Calculated properties

[TPSS] VS (P-6m2), on the lattice of TiS: density of states N(E) averaged over approximately EF ± 0.2 eV = 0.966 states/eV per atom, average vF = 2.900 10⁵ m/s
[non-SCC DFTB (tight binding)] β-cristobalite O₂Si (I4̄2d, No. 122), +1% uniaxial strain along [100]: volume per atom = 14.2 Å³ per atom [expt.: unstrained O2Si (P3221): volume = 12.56 Å³/atom (diffraction)]
[HSE06] CdMg₅S₃Se₃ (Pmm2, No. 25): length of lattice vector a = 3.798 Å, b lattice parameter = 5.378 Å, c = 11.45 Å, theoretical density = 4.026 g/cm^3, ⟨dNN⟩ = 2.637 Å, mean separation ⟨d⟩ between sulfur and its 6 closest neighbors = 2.657 Å
[r²SCAN] YAgSe2 (C2/m), -1% biaxial strain in the (010) plane: calculated band gap = 2.08 eV